{"compound": "MoNICl₂", "space_group": "No. 2", "method": "HSE06", "calculated smallest valence-to-conduction band separation at the same k-point [eV]": 1.54}
{"compound": "BaHfN₂", "space_group": "No. 129", "method": "HSE06", "calculated smallest valence-to-conduction band separation at the same k-point [eV]": 2.36, "crystallographic density D_x [g cm⁻³]": 7.99, "formation energy ΔE_cp relative to the most competing phases [meV atom⁻¹]": -126, "experiment": "smallest direct gap 2.18 eV (298 K, diffuse reflectance)"}
{"compound": "Ba₁₀N₅BrCl₄", "space_group": "No. 166", "method": "HSE06", "calculated smallest valence-to-conduction band separation at the same k-point [eV]": 1.90}
{"compound": "K₂GeH₆", "space_group": "No. 225", "method": "HSE06", "calculated smallest valence-to-conduction band separation at the same k-point [eV]": 2.44}
{"compound": "orthorhombic Nd₂TiO₅", "method": "r2SCAN", "remark": "4f levels left out", "calculated smallest valence-to-conduction band separation at the same k-point [eV]": 4.00}
{"compound": "ZnBe₄O₅", "space_group": "No. 4", "method": "HSE06", "calculated smallest valence-to-conduction band separation at the same k-point [eV]": 6.85}
{"compound": "BOBr", "space_group": "No. 176", "method": "HSE06", "calculated smallest valence-to-conduction band separation at the same k-point [eV]": 6.24}
{"compound": "Mn2O(PO4)", "space_group": "C2/c", "method": "r2SCAN+U", "calculated smallest valence-to-conduction band separation at the same k-point [eV]": 0.50}
{"compound": "YBi2O4I", "space_group": "P4/mmm", "method": "HSE06", "calculated smallest valence-to-conduction band separation at the same k-point [eV]": 2.67}
{"compound": "K₃ZnPH₂", "space_group": "No. 8", "method": "r2SCANh", "calculated smallest valence-to-conduction band separation at the same k-point [eV]": 2.06, "crystallographic density D_x [g cm⁻³]": 2.13}
{"compound": "Ga2GeSe", "space_group": "I-42d", "method": "HSE06", "calculated smallest valence-to-conduction band separation at the same k-point [eV]": 1.20}
{"compound": "Li₅TlO₄", "space_group": "No. 121", "method": "r2SCANh", "calculated smallest valence-to-conduction band separation at the same k-point [eV]": 3.18, "crystallographic density D_x [g cm⁻³]": 4.85, "formation energy ΔE_cp relative to the most competing phases [meV atom⁻¹]": 64}
{"compound": "BaSrF₄", "space_group": "No. 174", "method": "r2SCAN", "calculated smallest valence-to-conduction band separation at the same k-point [eV]": 7.42}
{"compound": "Na3Li2BO4", "space_group": "C2/c", "method": "PBE", "calculated smallest valence-to-conduction band separation at the same k-point [eV]": 3.24}
{"compound": "TlMoCl₆", "space_group": "No. 166", "method": "r2SCAN+U+rVV10", "calculated smallest valence-to-conduction band separation at the same k-point [eV]": 0.80}
{"compound": "BaSr(O₂)₂", "space_group": "No. 123", "method": "HSE06", "calculated smallest valence-to-conduction band separation at the same k-point [eV]": 4.08, "crystallographic density D_x [g cm⁻³]": 5.20, "formation energy ΔE_cp relative to the most competing phases [meV atom⁻¹]": 45}